Mg2CdZnSe4 in C2/m was studied in HSE06@PBE, where its theoretical smallest direct gap equals 1.286 eV.

Within DFT-PBE, AlSb in F-43m (+1.6% uniaxial strain along [110]) is found to have a volume of 30.3 Å³/atom. Experimentally, unstrained AlSb (F-43m) has a volume of 28.86 Å³/atom (diffraction).

MnFePd3Co3 in Amm2 was studied in DFT-PBEsol, where its volume equals 12.6 Å³/atom.

α-GeSe in Pnma was studied in rev-vdW-DF2, where its volume equals 23.6 Å³/atom. As measured, it has a volume of 22.57 Å³/atom (diffraction).

Within DFT-PBEsol, a sheet of WSSe is found to have a lattice constant a of 3.208 Å, a mean distance to the nearest neighbour of 2.443 Å, a height between the outermost atoms of 3.243 Å, a shortest distance from Se to its first shell of neighbours of 2.520 Å and a longest distance from Se to its first shell of neighbours of 2.520 Å.

Ti2Ta3Nb3C4 in P3m1 was studied in DFT-PBEsol (remark: doubtful), where its density of states within about 0.4 eV of the Fermi level equals 0.580 states/eV per atom.

Hf3WSi2 in C2 was studied in PET-MAD-S 1.6 (machine-learned potential), where its formation energy equals -0.61 eV/atom.

Within r2SCAN+rVV10, Pd4Sn2Si3 in Amm2 (remark: doubtful: it includes the strain energy of another functional's geometry) is found to have a formation energy of -0.20 eV/atom.

Pb2HfZrO6 in P4/mmm (at the lattice parameters of Pb2HfTiO6) was studied in DFT-PBEsol, where its theoretical band gap equals 2.27 eV.

c-Na3PSe4 was studied in DFT-PBE, where its formation energy equals -0.76 eV/atom.

RbLaHf2O6 in P4/mmm was studied in DFT-PBE, where its mean electron effective mass equals 0.55 m_e.

ScGaGeSiO7 in P1 (-3% biaxial strain in the (001) plane, other dimensions held) was studied in optB88-vdW, where its hole mass (harmonic mean over directions) equals 1.692 m_e.

Within HSE06@PBE, Li2SiO3 in Cmc2_1 is found to have a theoretical band gap of 7.07 eV.

CuPt-ordered InGaP2 (0.5 GPa) was studied in DFT-PBEsol, where its change in volume equals -0.661 %.

zinc-blende BP (uniaxially strained by -2% along [110]) was studied in DFT-r2SCAN, where its theoretical band gap equals 1.19 eV. Experiment gives unstrained BP (adamantine, F-43m) a band gap of 2.0 eV (300 K).

Within DFT-r2SCAN, HfZr2CrN4 in C2/m is found to have a mean distance from the Cr site to its 6 nearest neighbours of 2.160 Å.